Calculated properties

1. body-centered cubic Ir: SCAN (remark: doubtful: the cell isn't fully relaxed) mean atomic volume 14 Å³ per atom; vs lab value: Ir (Fm-3m): volume 14.15 Å³/atom (diffraction)
2. rock-salt HfC, +1% uniaxial strain along [001]: AM05 mean atomic volume 12 Å³ per atom
3. Ti-W-Mo-Al compound TiWMoAl (F-43m, cubic): EAM (force field) mean atomic volume 17 Å³ per atom
4. BaCaHf2O6 (barium calcium hafnium oxide) (P4/mmm, tetragonal), at 6 GPa: PBE mean atomic volume 14 Å³ per atom
5. Co2InSb (cobalt indium antimonide) (P21, monoclinic): PET-OMat-S (machine-learned potential) mean atomic volume 17 Å³ per atom
6. hcp Hf: rSCAN mean atomic volume 22 Å³ per atom; vs lab value: volume 22.35 Å³/atom (diffraction)
7. DyAlO3 (dysprosium aluminum oxide) (R-3c, rhombohedral): PBEsol mean atomic volume 10 Å³ per atom
8. AlCu2InO4 (aluminum copper indium oxide) (P-3m1, trigonal): PBE+D3(BJ) mean atomic volume 12 Å³ per atom